LiC6 (P6/mmm): theory against experiment

### Plasma energy
| source | value | notes |
|---|---|---|
| measured | 5.5 eV | in the basal plane, optical reflectance |
| r2SCAN, from the Fermi surface | 5.89 eV | calculated |
| r²SCAN | 5.89 eV | calculated |

### Debye temperature
| source | value | notes |
|---|---|---|
| measured | 710 K | calorimetric, stage 1, low-temperature specific heat |
| measured | 590 K | calorimetric, low-temperature specific heat |
| r²SCAN | 1214 K | calculated |

### Band gap
| source | value | notes |
|---|---|---|
| measured | 0 eV | a metal, no gap |
| r2SCAN+D3(BJ) | 0.00 eV | calculated |
| rSCAN | 0.00 eV | calculated |
| GGA-PBE | 0.00 eV | calculated |
| LDA | 0.00 eV | calculated |
| GGA-PBEsol | 0.00 eV | calculated |
| r2SCAN+rVV10 | 0.00 eV | calculated |
| r²SCAN | 0.00 eV | calculated |
| MS2 | 0.00 eV | calculated |
| PBE+D3(BJ) | 0.00 eV | calculated |
| optB88-vdW | 0.00 eV | calculated |
| WC | 0.00 eV | calculated |
| GFN1-xTB (tight binding) | 0.00 eV | calculated |
| PBE+D3 | 0.00 eV | calculated |

### C44
| source | value | notes |
|---|---|---|
| measured | 10 GPa | stage 1, phonon dispersion |
| measured | 17.3 GPa | stage 1, phonon dispersion |
| r²SCAN | 18.6 GPa | calculated |

### Lattice constant c
| source | value | notes |
|---|---|---|
| measured | 3.706 Å | first-stage graphite intercalate |
| measured | 3.71 Å | stage-1 |
| measured | 3.737 Å | stage 1 |
| GGA-PBEsol | 3.649 Å | calculated |
| r²SCAN | 3.655 Å | calculated |
| GGA-PBE | 3.735 Å | calculated |

### Lattice constant a
| source | value | notes |
|---|---|---|
| measured | 4.305 Å | first-stage graphite intercalation compound |
| GGA-PBE | 4.326 Å | calculated |
| GGA-PBEsol | 4.31 Å | calculated |
| r²SCAN | 4.309 Å | calculated |

### C33
| source | value | notes |
|---|---|---|
| measured | 79 GPa | - |
| measured | 88.6 GPa | stage 1, inelastic neutron scattering |
| r²SCAN | 74.7 GPa | calculated |

### Highest zone-center phonon (calculated without LO-TO splitting)
| source | value | notes |
|---|---|---|
| measured | 1595 cm⁻¹ | Raman |
| WC | 1444 cm⁻¹ | calculated |
| GGA-PBE | 1404 cm⁻¹ | calculated |
| GGA-PBEsol | 1429 cm⁻¹ | calculated |
| PET-OMAD-S (machine-learned potential) | 1399 cm⁻¹ | calculated |
| GFN1-xTB (tight binding) | 1396 cm⁻¹ | calculated |

### Resistivity at 300 K
| source | value | notes |
|---|---|---|
| measured | 10 μΩ cm | along a, 298 K, conductivity, stage 1 intercalated graphite |
| r²SCAN | 3.26 μΩ cm | calculated |